Computed values

HgSe2 (Pa-3); DFT (PBEsol); density of states within about 0.4 eV of the Fermi energy: 0.237 states/eV per atom; stiffness matrix element C11: 47.56 GPa; stiffness matrix element C12: 55.41 GPa; stiffness matrix element C44: 14.12 GPa
HfZrO4 (P-4m2), +0.8% biaxial strain in the (001) plane; HSE06+D3(BJ); calculated minimum direct band gap: 5.961 eV
Fe2Co4PbSi (R-3m); DFT (PBEsol); density of states within about 0.2 eV of the Fermi energy: 0.646 states/eV per atom; DOS spin polarization near E_F: -26.16 %; largest local spin magnetic moment μ_spin: 2.729 μ_B
Ag2Cu3AuSn2 (Pm), (001) in-plane biaxial strain of +1%; PW91+SOC; density of states within about 0.2 eV of the Fermi energy: 0.272 states/eV per atom
AlB2-type YB2, under biaxial strain of +2.4% in the (0001) plane, other dimensions fixed; DFT (PBEsol); density of states within about 0.2 eV of the Fermi energy: 0.320 states/eV per atom; ⟨v_F⟩: 6.030 10⁵ m/s; E(ε) − E(0): 17.59 meV/atom; average in-plane stress (σ_xx + σ_yy)/2 (tensile > 0): 9.547 GPa
Hf2Zr2WC5 (R-3m), (0001) in-plane biaxial strain of -0.5%; DFT (PBEsol); density of states within about 0.2 eV of the Fermi energy: 0.224 states/eV per atom; E(ε) − E(0): 0.993 meV/atom; average in-plane stress (σ_xx + σ_yy)/2 (tensile > 0): -2.738 GPa
WMoS4, 2D slab, ΔL/L_0 = +3% along the in-plane direction orthogonal to a shortest lattice vector, other dimensions clamped; HSE03; calculated bandgap energy: 1.95 eV
K2TaNbO6 (P-31c); HSE06@PBE; calculated minimum direct band gap: 5.819 eV
PtPdSi (F-43m); DFT (PBEsol) (remark: doubtful: it includes the strain energy of another functional's geometry); formation energy from the elements: -0.71 eV/atom
Si2GeSn (P3m1), at 2 GPa; DFT (r2SCAN); cell volume per atom: 23.6 Å³/atom
L10 NiFe (P4/mmm), -0.5% biaxial strain in the (001) plane; EAM (force field); cell volume per atom: 10.3 Å³/atom; vs experimental value: unstrained NiFe (P4/mmm): volume 11.49 Å³/atom (diffraction)
Rb2Zn3GeAs4 (C222), (001) in-plane biaxial strain of -2%; DFT (PBEsol); longest Zn bond length in the first coordination shell: 2.922 Å; strain component in the direction normal to (001): 1.663 %
Ni3TeO6 (R3); PBE+U; cell volume per atom: 10.7 Å³/atom; vs experimental value: volume 10.34 Å³/atom (diffraction)
Rb3K3Ag2O2 (P-4m2); PBE+U (remark: doubtful: the gap is so narrow that the bands may be inverted); hole effective mass (harmonic mean over directions): 1.144 m₀
hcp Zn (P63/mmc), at 5 GPa; DFT (PBE) (remark: doubtful); ⟨v_F⟩: 14.73 10⁵ m/s
BiSbSe3 (R3m); PBE+D3(BJ); stiffness matrix element C44: 30.64 GPa
Pd8Ge3Si (Pmm2); WC; density of states within about 0.4 eV of the Fermi energy: 0.462 states/eV per atom
MnFeCo3Ni3 (P4mm), under biaxial strain of +2.25% in the (001) plane, other dimensions fixed; MEAM (force field); E(ε) − E(0): 13.87 meV/atom; average in-plane stress (σ_xx + σ_yy)/2 (tensile > 0): 8.320 GPa
CoAl3 (P4/mmm), under biaxial strain of +2.4% in the (001) plane, other dimensions fixed; WC; density of states within about 0.2 eV of the Fermi energy: 0.510 states/eV per atom; ⟨v_F⟩: 5.321 10⁵ m/s
HfTi2NbN4 (P4mm), (100) in-plane biaxial strain of -0.75%; DFT (PBEsol); c lattice constant: 8.602 Å; ρ: 8.697 g/cm^3; mean nearest-neighbour distance: 2.094 Å; minimum first-shell coordination distance d_min of Ti: 2.015 Å; longest Ti bond length in the first coordination shell: 2.185 Å; strain component in the direction normal to (100): 0.549 %
MgZnZr4O10 (Amm2); DFT (PBE); bulk elastic modulus: 144 GPa
InSe, sheet; DFT (PBE) (remark: without LO-TO splitting); ω_max(Γ): 216 cm⁻¹
rock-salt PbSe (Fm-3m), (001) in-plane biaxial strain of +2%; PBE+rVV10L; calculated bandgap energy: 0.42 eV; vs experimental value: unstrained PbSe (Fm-3m): band gap 0.28 eV (300 K, direct)
CoN2 (P-3m1); rev-vdW-DF2; cell volume per atom: 8.4 Å³/atom
h-BN (P6_3/mmc); revPBE; calculated minimum direct band gap: 3.610 eV; vs experimental value: BN (hexagonal layered, P63/mmc): smallest direct gap 6.36 eV (film, 300 K, photocurrent excitation spectroscopy)
TiNbO4 (Cmmm), -0.75% uniaxial strain along [100]; PET-MAD-S 1.6 (machine-learned potential); cell volume per atom: 11.0 Å³/atom
MnCl2, 2D slab; LDA+U; ionization potential (IP): 7.20 eV
TiSi3O8 (C2/m), +2.25% biaxial strain in the (010) plane; SevenNet-0+D3(BJ) (machine-learned potential); E(ε) − E(0): 11.79 meV/atom; average in-plane stress (σ_xx + σ_yy)/2 (tensile > 0): 9.322 GPa
Ta2NbW2C5 (C2/m), +1.5% uniaxial strain along [001], other dimensions held; DFT (r2SCAN); density of states within about 0.2 eV of the Fermi energy: 0.400 states/eV per atom; E(ε) − E(0): 4.096 meV/atom; uniaxial stress (+ tensile, − compressive): 8.119 GPa
GeSi3 (Pmn2_1), (010) in-plane biaxial strain of +1.5%; Tersoff (force field); E(ε) − E(0): 5.488 meV/atom; average in-plane stress (σ_xx + σ_yy)/2 (tensile > 0): 2.783 GPa
In2Al3As5 (C2); SevenNet-l3i5+D3(BJ) (machine-learned potential); bulk elastic modulus: 62 GPa
TaVSe5 (Pm), -1% biaxial strain in the (001) plane; PBE+D3(BJ); calculated minimum direct band gap: 0.419 eV